First-principles data

Pb$_3$Cd$_2$S$_5$ (space group No. 139) (+0.75% biaxial strain in the (100) plane) was studied in PBEsol, where its hole mass (harmonic mean over directions) equals 0.215 m_e, its energy relative to the unstrained cell equals 0.930 meV/atom and its mean in-plane stress, positive in tension equals 0.840 GPa.
Within MGGAC, In4AlP4Sb (space group Imm2) (at 2 GPa) is found to have a median energy of the optical transitions of 4.923 eV.
Within r2SCAN, Li$_2$ThN$_2$ (space group No. 164) is found to have an elastic constant C33 of 190.4 GPa, an elastic constant C44 of 58.40 GPa, a Poisson's ratio (Hill average) of 0.270, a longitudinal speed of sound in a polycrystal of 5.431 km/s, a transverse speed of sound in a polycrystal of 3.047 km/s and an elastic Debye temperature of 429.4 K.
When unstrained MgGeO3 (Pbca) is measured, the optical gap is 5.68 eV (polycrystal, 295 K, diffuse reflectance). Within HSE06, CaIrO3-type MgGeO$_3$ (-1% biaxial strain in the (100) plane) is found to have a computed band gap of 4.84 eV.
Experiment gives SnO2 (P42/mnm) a band gap of 3.7 eV (rutile). rutile SnO$_2$ was studied in LDA, where its computed band gap equals 1.02 eV.
Within TM, Ta$_2$Re$_7$ (space group No. 164) is found to have a density of states within about 0.2 eV of the Fermi level of 0.751 states/eV per atom.
CrSn$_4$C$_5$ (space group No. 156) was studied in LDA, where its density of states within about 0.2 eV of the Fermi level equals 0.162 states/eV per atom, its spin polarisation near the Fermi level equals 98.87 % and its largest spin moment on one atom equals 1.757 μB.
Within PBEsol, Na2PtF6 (space group P-3m1) is found to have a volume of 12.5 Å³/atom.
Within PBEsol, V$_2$GeO$_6$ (space group No. 12) (no spin) is found to have a density of states within about 0.4 eV of the Fermi level of 0.743 states/eV per atom and an energy relative to the ferromagnetic start of 55.86 meV per V atom.
Within TPSS, MoRh$_2$Pt (space group No. 25) (+0.75% uniaxial strain along [010]) is found to have a density of states within about 0.2 eV of the Fermi level of 1.072 states/eV per atom and a mean Fermi velocity of 3.505 10⁵ m/s.
Within EAM (force field), Ti$_2$Pt$_3$ (space group No. 63) is found to have a volume of 15.9 Å³/atom.
Within PBEsol, Zn3Lu4Ga (space group P4/mmm) is found to have a density of states within about 0.2 eV of the Fermi level of 0.684 states/eV per atom.
Within SCAN, Mg$_2$Hf$_2$Ti (space group No. 139) (remark: doubtful: it includes the strain energy of another functional's geometry) is found to have a formation energy of 0.01 eV/atom.
Within r2SCAN, Ca$_2$AgHgAs$_2$ (space group No. 187) (on the lattice of Ca2AgAuAs2) is found to have a mean distance to the nearest neighbour of 2.770 Å and a mean distance from the Hg site to its 3 nearest neighbours of 2.559 Å.
NiAgCu$_6$ (space group No. 25) (+2% biaxial strain in the (010) plane) was studied in EAM (force field), where its volume equals 13.0 Å³/atom.
Within PBEsol, Ti2V2Si4As3P (space group I4mm) is found to have a computed band gap of 0.00 eV.
Nb2MnFeIr2Al2 (space group P-4m2) (+0.75% biaxial strain in the (001) plane) was studied in PBEsol+DMFT, where its largest lasting moment of a d shell in the paramagnet equals 1.070 μB, its largest instantaneous moment of a d shell equals 1.911 μB and its mass enhancement of the quasiparticles equals 2.552.
Ti$_3$Fe$_2$Pt (space group No. 123) was studied in rSCAN, where its formation energy equals -0.43 eV/atom.
Within mBEEF, NbO2 (space group I41/amd) is found to have a density of states within about 0.2 eV of the Fermi level of 0.236 states/eV per atom and an energy relative to the I41/a structure of 81.70 meV/atom.
KZnCoH$_6$ (space group No. 149) (on the lattice of RbZnCoH6) was studied in PBEsol, where its elastic constant C33 equals 45.11 GPa, its elastic constant C44 equals 5.66 GPa, its Poisson's ratio (Hill average) equals 0.302, its longitudinal speed of sound in a polycrystal equals 4.298 km/s, its transverse speed of sound in a polycrystal equals 2.290 km/s and its elastic Debye temperature equals 341.5 K.
Within HSE06, SrZrO3 (space group Pnma) (+1.2% uniaxial strain along [100]) is found to have a longest distance from O to its first shell of neighbours of 2.107 Å and a mean transverse strain of -0.314 %.
Within r2SCAN, AuTaBr$_6$ (space group No. 148) is found to have a computed smallest direct gap of 1.070 eV.
Within HSE06, Rh$_3$Ni$_3$Ag$_2$Al$_8$ (space group No. 123) is found to have a formation energy of -0.71 eV/atom.
Within BEEF-vdW, CdAsP (space group No. 5) (remark: doubtful) is found to have a mean electron effective mass of 0.27 m_e.